Simulation summary

Task: estimate the r²SCAN result for Zr6NiSe2 (P-62m).
Answer: mass per unit volume 7.246 g/cc, mean nearest-neighbor separation 2.747 Å, unit-cell edge length a 7.464 Å, lattice constant c 3.629 Å and mean distance d_avg of the 6 nearest atoms from the Ni site 2.579 Å

Task: estimate the r²SCAN result for the Hf-Nb-Ru-Ir compound Hf₃Nb₃Ru₄Ir₂ (P4/mmm).
Answer: mass per unit volume 13.46 g/cc, mean nearest-neighbor separation 2.774 Å, unit-cell edge length a 4.624 Å, lattice constant c 9.247 Å and mean distance d_avg of the 8 nearest atoms from the Nb site 2.779 Å

Task: estimate the GGA-PBEsol result for the La-Al-In compound La₃Al₂In₄ (C2/m).
Answer: mass per unit volume 6.640 g/cc, mean nearest-neighbor separation 2.939 Å, unit-cell edge length a 11.39 Å, lattice parameter b 4.836 Å, lattice constant c 9.188 Å and angle between the a and c axes of the conventional cell 113.2 degrees

Task: estimate the GGA-PBEsol result for the calcium zinc germanide Ca₂ZnGe (Fm-3m).
Answer: mass per unit volume 3.917 g/cc, mean nearest-neighbor separation 3.108 Å, unit-cell edge length a 7.179 Å and mean distance d_avg of the 8 nearest atoms from the Ge site 3.108 Å

Q: What does r²SCAN give for NaAu₃GeTe₄ (P-43m)?
A: The mass per unit volume is 7.028 g/cc, the mean nearest-neighbor separation is 2.773 Å, the unit-cell edge length a is 6.564 Å and the mean distance d_avg of the 4 nearest atoms from the Ge site is 2.717 Å.

Task: estimate the GGA-PBEsol result for HfMo₃C₂N₂ (R-3m).
Answer: mass per unit volume 10.26 g/cc, mean nearest-neighbor separation 2.149 Å, unit-cell edge length a 3.080 Å, lattice constant c 30.65 Å and mean distance d_avg of the 6 nearest atoms from the Mo site 2.168 Å

Q: What does GGA-PBEsol give for the cadmium chromium fluoride CdCrF₆ (R-3)?
A: The mass per unit volume is 4.244 g/cc, the mean nearest-neighbor separation is 1.874 Å, the unit-cell edge length a is 5.188 Å, the lattice constant c is 14.02 Å and the mean distance d_avg of the 6 nearest atoms from the Cr site is 1.824 Å.
Measurements on it find a = 5.14, c = 14.075 Å (diffraction).

Task: estimate the GGA-PBEsol result for Ga₃PAs₂ (C2/m) (C2/m ordering, 50% unlike pairs).
Answer: mass per unit volume 6.030 g/cc, mean nearest-neighbor separation 2.564 Å, unit-cell edge length a 6.374 Å, lattice parameter b 11.03 Å, lattice constant c 6.465 Å and angle between the a and c axes of the conventional cell 109.0 degrees

Q: What does r²SCAN give for Pb₄N₂HBr (R-3m)?
A: The mass per unit volume is 9.404 g/cc, the mean nearest-neighbor separation is 2.667 Å, the unit-cell edge length a is 3.751 Å, the lattice constant c is 40.76 Å and the first-shell ⟨d⟩ at the Pb site is 2.605 Å.

Task: estimate the r²SCAN result for BiTe (bismuth monotelluride) (P6₃/mmc).
Answer: mass per unit volume 6.756 g/cc, mean nearest-neighbor separation 3.136 Å, unit-cell edge length a 5.432 Å, lattice constant c 6.475 Å and minimum distance from Bi to any other atom 3.136 Å
Experiment gives BiTe (tsumoite, P-3m1) a density of 8.23 g/cm³ (calculated from X-ray cell).

Task: estimate the HSE06 result for the strontium titanium vanadium oxide SrTiV₂O₈ (P-3m1) (P-3 before relaxation).
Answer: mass per unit volume 3.455 g/cc, mean nearest-neighbor separation 1.786 Å, unit-cell edge length a 5.489 Å, lattice constant c 6.730 Å and minimum distance from V to any other atom 1.625 Å

Q: What does GGA-PBEsol give for the Ta-Fe-Cu compound Ta₄FeCu₃ (Pmmm)?
A: The mass per unit volume is 13.92 g/cc, the mean nearest-neighbor separation is 2.626 Å, the unit-cell edge length a is 3.076 Å, the lattice parameter b is 4.354 Å, the lattice constant c is 8.643 Å and the first-shell ⟨d⟩ at the Ta site is 2.804 Å.